Computed values

Task: estimate the GGA-PBEsol result for cubic LiAlSi (space group F-43m, cubic).
Answer: G$_{VRH}$ 54.59 GPa, E$_{Hill}$ 128.2 GPa, elastic stiffness coefficient c$_{11}$ 129.2 GPa, elastic stiffness coefficient c$_{12}$ 33.92 GPa, elastic stiffness coefficient c$_{44}$ 59.77 GPa and VRH Poisson's ratio 0.175

Task: estimate the PET-OMAD-S (machine-learned potential) result for AuIn2 (space group Fm-3m).
Answer: G$_{VRH}$ 15.24 GPa, E$_{Hill}$ 42.52 GPa, elastic stiffness coefficient c$_{11}$ 85.29 GPa, elastic stiffness coefficient c$_{12}$ 58.81 GPa, elastic stiffness coefficient c$_{44}$ 16.73 GPa and VRH Poisson's ratio 0.395

Task: estimate the GGA-PBEsol result for trigonal ScYGaN$_{3}$ (space group P3m1, trigonal) (on the lattice of ScInGaN3).
Answer: G$_{VRH}$ 111.2 GPa, E$_{Hill}$ 288.7 GPa, elastic stiffness coefficient c$_{11}$ 412.9 GPa, elastic stiffness coefficient c$_{12}$ 170.6 GPa and elastic stiffness coefficient c$_{13}$ 135.2 GPa

Task: estimate the GGA-PBEsol result for matlockite-type BaFCl (space group P4/nmm, tetragonal) (at 6 GPa).
Answer: G$_{VRH}$ 25.33 GPa, E$_{Hill}$ 68.38 GPa, elastic stiffness coefficient c$_{11}$ 108.5 GPa, elastic stiffness coefficient c$_{12}$ 54.12 GPa and elastic stiffness coefficient c$_{13}$ 63.98 GPa
In experiments on BaFCl (P4/nmm) at ambient pressure, the C11 is 71.9 GPa (sound velocities), the C12 is 28.2 GPa (sound velocities) and the C13 is 31.9 GPa (sound velocities).

Q: What does GGA-PBEsol give for zinc-blende HgSe (space group F-43m)?
A: The G$_{VRH}$ is 14.20 GPa, the E$_{Hill}$ is 39.01 GPa, the elastic stiffness coefficient c$_{11}$ is 61.33 GPa, the elastic stiffness coefficient c$_{12}$ is 46.63 GPa, the elastic stiffness coefficient c$_{44}$ is 22.02 GPa and the Γ-point frequency of the computational cell's topmost phonon branch is 166.2 cm-1.
Experiment gives it a shear modulus of 14.8 GPa (isotropic average of measured elastic constants), a C11 of 62.2 GPa (zinc blende, 292 K, ultrasound), a C12 of 44 GPa (cubic) and a C44 of 22 GPa (at 300 K, by pulse-echo sound-velocity measurements).

Q: What does GGA-PBEsol give for SnSi3 (space group P-4m2) (+0.75% biaxial strain in the (001) plane)?
A: The G$_{VRH}$ is 46.58 GPa, the E$_{Hill}$ is 115.2 GPa, the elastic stiffness coefficient c$_{11}$ is 141.4 GPa, the elastic stiffness coefficient c$_{12}$ is 27.66 GPa and the elastic stiffness coefficient c$_{13}$ is 50.67 GPa.

Q: What does GGA-PBEsol give for cubic lithium hydride (space group Fm-3m, cubic) (at 20 GPa)?
A: The G$_{VRH}$ is 83.34 GPa, the E$_{Hill}$ is 194.9 GPa, the elastic stiffness coefficient c$_{11}$ is 238.2 GPa, the elastic stiffness coefficient c$_{12}$ is 28.12 GPa and the elastic stiffness coefficient c$_{44}$ is 71.36 GPa.
In the lab, LiH (B1, Fm-3m) at ambient pressure shows a C12 of 14.93 GPa (single crystal, 298 K). In the lab, LiH (Fm-3m) at ambient pressure shows a shear modulus of 36 GPa (isotropic average of measured elastic constants), a Young's modulus of 77.6 GPa (powder, ultrasonic pulse-echo) and a C44 of 45.9 GPa (single crystal, 298 K, 7Li isotope, adiabatic). In the lab, LiH (NaCl type, Fm-3m) at ambient pressure shows a C11 of 67.5 GPa (single crystal, 298 K, 7Li isotope, ultrasonic).

Q: What does PET-OMat-S (machine-learned potential) give for hexagonal Ru$_{3}$Rh (space group P-6m2, hexagonal)?
A: The G$_{VRH}$ is 153.9 GPa, the E$_{Hill}$ is 390.6 GPa, the elastic stiffness coefficient c$_{11}$ is 508.6 GPa, the elastic stiffness coefficient c$_{12}$ is 169.8 GPa, the elastic stiffness coefficient c$_{13}$ is 156.8 GPa and the elastic stiffness coefficient c$_{33}$ is 555.5 GPa.

Task: estimate the GGA-PBEsol result for rhombohedral ordered Sc$_{0.5}$Al$_{0.5}$N (space group R3m, rhombohedral).
Answer: G$_{VRH}$ 56.42 GPa, E$_{Hill}$ 152.1 GPa, elastic stiffness coefficient c$_{11}$ 276.8 GPa, elastic stiffness coefficient c$_{12}$ 110.3 GPa and elastic stiffness coefficient c$_{13}$ 98.27 GPa

Q: What does r²SCAN give for cubic digold sulfide (space group Pn-3m, cubic)?
A: The G$_{VRH}$ is 3.85 GPa, the E$_{Hill}$ is 11.36 GPa, the elastic stiffness coefficient c$_{11}$ is 81.77 GPa, the elastic stiffness coefficient c$_{12}$ is 77.66 GPa and the elastic stiffness coefficient c$_{44}$ is 5.85 GPa.

Task: estimate the GGA-PBEsol result for rhombohedral gallium sesquiselenide (space group R-3c, rhombohedral).
Answer: G$_{VRH}$ 19.10 GPa, E$_{Hill}$ 52.74 GPa, elastic stiffness coefficient c$_{11}$ 115.8 GPa, elastic stiffness coefficient c$_{12}$ 69.68 GPa, elastic stiffness coefficient c$_{13}$ 43.78 GPa and elastic stiffness coefficient c$_{33}$ 118.7 GPa
When Ga2Se3 (F-43m) is measured, the Young's modulus is 60.5 GPa (Berkovich nanoindentation).

Q: What does PET-OMat-S (machine-learned potential) give for cubic Ti$_{3}$NbN$_{4}$ (space group Pm-3m, cubic)?
A: The G$_{VRH}$ is 146.9 GPa, the E$_{Hill}$ is 372.9 GPa, the elastic stiffness coefficient c$_{11}$ is 535.6 GPa, the elastic stiffness coefficient c$_{12}$ is 136.5 GPa, the elastic stiffness coefficient c$_{44}$ is 119.5 GPa and the VRH Poisson's ratio is 0.269.

Task: estimate the GGA-PBE result for zinc blende cadmium(II) telluride.
Answer: G$_{VRH}$ 13.82 GPa, E$_{Hill}$ 36.72 GPa, elastic stiffness coefficient c$_{11}$ 46.97 GPa, elastic stiffness coefficient c$_{12}$ 30.04 GPa and elastic stiffness coefficient c$_{44}$ 19.19 GPa
When it is measured, the shear modulus is 14.2 GPa, the Young's modulus is 37 GPa (zincblende), the C11 is 53.5 GPa (300 K), the C12 is 38.4 GPa (zincblende, 77 K) and the C44 is 19.9 GPa (cubic, single crystal).

Task: estimate the PET-OMAD-S (machine-learned potential) result for trigonal Hf$_{2}$NbCN$_{2}$ (space group P3m1, trigonal).
Answer: G$_{VRH}$ 162.7 GPa, E$_{Hill}$ 403.1 GPa, elastic stiffness coefficient c$_{11}$ 455.8 GPa, elastic stiffness coefficient c$_{12}$ 139.0 GPa, elastic stiffness coefficient c$_{13}$ 174.6 GPa and elastic stiffness coefficient c$_{33}$ 429.3 GPa

Q: What does GGA-PBEsol give for tetragonal BAl$_{2}$AsSb$_{2}$ (space group I-4m2, tetragonal)?
A: The G$_{VRH}$ is 40.05 GPa, the E$_{Hill}$ is 101.3 GPa, the elastic stiffness coefficient c$_{11}$ is 129.1 GPa, the elastic stiffness coefficient c$_{12}$ is 31.26 GPa, the elastic stiffness coefficient c$_{13}$ is 50.77 GPa and the elastic stiffness coefficient c$_{33}$ is 121.8 GPa.

Task: estimate the PET-OMAD-S (machine-learned potential) result for cubic SnPb$_{3}$Te$_{4}$ (space group Pm-3m, cubic).
Answer: G$_{VRH}$ 20.96 GPa, E$_{Hill}$ 54.24 GPa, Γ-point frequency of the computational cell's topmost phonon branch 78.99 cm-1, excess enthalpy over a mechanical mixture of Fm-3m PbTe and Fm-3m SnTe 3.310 meV/atom, VRH Poisson's ratio 0.294 and isotropic aggregate V$_{P}$ 3.017 km s⁻¹

Task: estimate the GGA-PBEsol result for B1 lead monosulfide.
Answer: G$_{VRH}$ 33.17 GPa, E$_{Hill}$ 84.10 GPa, elastic stiffness coefficient c$_{11}$ 149.0 GPa, elastic stiffness coefficient c$_{12}$ 15.95 GPa and elastic stiffness coefficient c$_{44}$ 19.98 GPa
In the lab, it shows a shear modulus of 31.9 GPa (galena, 298 K, isotropic average), a Young's modulus of 83.3 GPa (galena), a C11 of 127 GPa (rock salt, 300 K), a C12 of 29.8 GPa (galena, single crystal, 298 K) and a C44 of 23 GPa (300 K).

Task: estimate the GGA-PBEsol result for monoclinic yttrium orthoniobate.
Answer: G$_{VRH}$ 68.48 GPa, E$_{Hill}$ 179.0 GPa, Γ-point frequency of the computational cell's topmost phonon branch 800.6 cm-1, VRH Poisson's ratio 0.307, isotropic aggregate V$_{P}$ 6.608 km s⁻¹ and shear sound speed (polycrystalline) 3.485 km s⁻¹

Task: estimate the GGA-PBEsol result for WNbMo2 (space group Fm-3m).
Answer: G$_{VRH}$ 119.1 GPa, E$_{Hill}$ 311.1 GPa, elastic stiffness coefficient c$_{11}$ 477.7 GPa, elastic stiffness coefficient c$_{12}$ 162.0 GPa, elastic stiffness coefficient c$_{44}$ 98.54 GPa and direction-averaged ω$_{p}$ 7.724 eV

Task: estimate the PET-OMAD-S (machine-learned potential) result for rhombohedral lutetium oxide fluoride (space group R-3m, rhombohedral).
Answer: G$_{VRH}$ 98.68 GPa, E$_{Hill}$ 237.3 GPa, elastic stiffness coefficient c$_{11}$ 333.1 GPa, elastic stiffness coefficient c$_{12}$ 12.69 GPa, elastic stiffness coefficient c$_{13}$ 87.32 GPa and elastic stiffness coefficient c$_{33}$ 175.0 GPa

Q: What does SevenNet-l3i5 (machine-learned potential) give for rhombohedral ZrNbC (space group R3m, rhombohedral)?
A: The G$_{VRH}$ is 52.15 GPa, the E$_{Hill}$ is 140.2 GPa, the elastic stiffness coefficient c$_{11}$ is 267.4 GPa, the elastic stiffness coefficient c$_{12}$ is 114.8 GPa, the elastic stiffness coefficient c$_{13}$ is 94.27 GPa and the elastic stiffness coefficient c$_{33}$ is 218.8 GPa.

Task: estimate the GGA-PBE result for rock-salt CaO (space group Fm-3m).
Answer: G$_{VRH}$ 75.50 GPa, E$_{Hill}$ 182.9 GPa, elastic stiffness coefficient c$_{11}$ 204.1 GPa, elastic stiffness coefficient c$_{12}$ 56.41 GPa, elastic stiffness coefficient c$_{44}$ 76.63 GPa and Γ-point frequency of the computational cell's topmost phonon branch 382.0 cm-1
Measurements on it find a shear modulus of 76.1 GPa (lime, polycrystal, 298 K, 98% dense, ultrasonic interferometry), a Young's modulus of 181 GPa (polycrystal, 273 K), a C11 of 223 GPa (NaCl type, single crystal, 298 K), a C12 of 57.7 GPa (lime, single crystal, 298 K) and a C44 of 80.6 GPa (cubic).

Q: What does PET-OMAD-S (machine-learned potential) give for cubic IrPd$_{3}$ (space group Pm-3m, cubic)?
A: The G$_{VRH}$ is 94.40 GPa, the E$_{Hill}$ is 248.6 GPa, the Γ-point frequency of the computational cell's topmost phonon branch is 230.1 cm-1, the alloy formation energy referenced to the Fm-3m phases of palladium and iridium is 133.1 meV/atom, the VRH Poisson's ratio is 0.317 and the isotropic aggregate V$_{P}$ is 4.871 km s⁻¹.

Q: What does GGA-PBEsol give for marcasite-type ruthenium ditelluride?
A: The G$_{VRH}$ is 73.15 GPa, the E$_{Hill}$ is 183.3 GPa, the VRH Poisson's ratio is 0.253, the isotropic aggregate V$_{P}$ is 5.054 km s⁻¹ and the shear sound speed (polycrystalline) is 2.905 km s⁻¹.

Q: What does GGA-PBEsol give for tetragonal GaB$_{2}$As$_{2}$Sb (space group I-4m2, tetragonal)?
A: The G$_{VRH}$ is 72.55 GPa, the E$_{Hill}$ is 174.7 GPa, the elastic stiffness coefficient c$_{11}$ is 205.0 GPa, the elastic stiffness coefficient c$_{12}$ is 24.84 GPa, the elastic stiffness coefficient c$_{13}$ is 61.00 GPa and the elastic stiffness coefficient c$_{33}$ is 183.1 GPa.

Q: What does GGA-PBEsol give for wurtzite gallium mononitride (space group P6$_{3}$mc, hexagonal) (-0.75% biaxial strain in the (0001) plane)?
A: The G$_{VRH}$ is 107.4 GPa, the E$_{Hill}$ is 273.2 GPa, the elastic stiffness coefficient c$_{11}$ is 358.1 GPa, the elastic stiffness coefficient c$_{12}$ is 141.5 GPa and the elastic stiffness coefficient c$_{13}$ is 99.33 GPa.
Experiment gives unstrained GaN (P63mc) a shear modulus of 120 GPa (isotropic average), a Young's modulus of 295 GPa (nanoindentation) and a C12 of 145 GPa (298 K). Experiment gives unstrained GaN (wurtzite, P63mc) a C11 of 390 GPa (single crystal, bulk) and a C13 of 106 GPa (single crystal, bulk).

Q: What does GGA-PBEsol give for zinc blende gallium monoarsenide (space group F-43m, cubic) (-1% biaxial strain in the (001) plane)?
A: The G$_{VRH}$ is 43.35 GPa, the E$_{Hill}$ is 108.7 GPa, the energy relative to the unstrained structure is 1.920 meV/atom, the VRH Poisson's ratio is 0.254 and the isotropic aggregate V$_{P}$ is 4.956 km s⁻¹.
As measured, unstrained GaAs (F-43m) has a shear modulus of 46.6 GPa, a Young's modulus of 119 GPa (single crystal), a Poisson's ratio of 0.24 and a longitudinal speed of sound of 5.24 km/s.

Task: estimate the PET-OMAD-S (machine-learned potential) result for cubic ordered YAs$_{0.25}$P$_{0.75}$ (space group Pm-3m, cubic).
Answer: G$_{VRH}$ 51.82 GPa, E$_{Hill}$ 126.4 GPa, Γ-point frequency of the computational cell's topmost phonon branch 261.9 cm-1, excess enthalpy over a mechanical mixture of Fm-3m YAs and Fm-3m YP 6.140 meV/atom, VRH Poisson's ratio 0.220 and isotropic aggregate V$_{P}$ 5.459 km s⁻¹

Task: estimate the PET-OMAD-S (machine-learned potential) result for α-cristobalite silicon(IV) oxide.
Answer: G$_{VRH}$ 37.88 GPa, E$_{Hill}$ 55.63 GPa, elastic stiffness coefficient c$_{11}$ 50.60 GPa, elastic stiffness coefficient c$_{12}$ 1.75 GPa, elastic stiffness coefficient c$_{13}$ -8.36 GPa and elastic stiffness coefficient c$_{33}$ 40.24 GPa
Measurements on it find a shear modulus of 39.1 GPa (single crystal, Brillouin scattering), a Young's modulus of 65.2 GPa (Hill average of Brillouin-scattering elastic constants), a C11 of 59.4 GPa (single crystal, Brillouin scattering), a C12 of 3.8 GPa (single crystal, Brillouin scattering), a C13 of -4.4 GPa (single crystal, Brillouin scattering) and a C33 of 42.4 GPa (single crystal, Brillouin scattering).

Q: What does PET-OMAD-S (machine-learned potential) give for rhombohedral InBP$_{2}$ (space group R3m, rhombohedral)?
A: The G$_{VRH}$ is 44.42 GPa, the E$_{Hill}$ is 114.0 GPa, the elastic stiffness coefficient c$_{11}$ is 124.6 GPa, the elastic stiffness coefficient c$_{12}$ is 48.76 GPa, the elastic stiffness coefficient c$_{13}$ is 62.33 GPa and the elastic stiffness coefficient c$_{33}$ is 230.0 GPa.

Task: estimate the PET-MAD-S 1.6 (machine-learned potential) result for hexagonal CsSnAs (space group P6$_{3}$mc, hexagonal).
Answer: G$_{VRH}$ 14.38 GPa, E$_{Hill}$ 35.66 GPa, elastic stiffness coefficient c$_{11}$ 39.58 GPa, elastic stiffness coefficient c$_{12}$ 14.99 GPa, elastic stiffness coefficient c$_{13}$ 13.03 GPa and elastic stiffness coefficient c$_{33}$ 44.46 GPa

Task: estimate the GGA-PBEsol result for hexagonal CaAuSb (space group P6$_{3}$/mmc, hexagonal).
Answer: G$_{VRH}$ 28.59 GPa, E$_{Hill}$ 73.86 GPa, elastic stiffness coefficient c$_{11}$ 151.7 GPa, elastic stiffness coefficient c$_{12}$ 79.60 GPa, elastic stiffness coefficient c$_{13}$ 24.15 GPa and elastic stiffness coefficient c$_{33}$ 59.31 GPa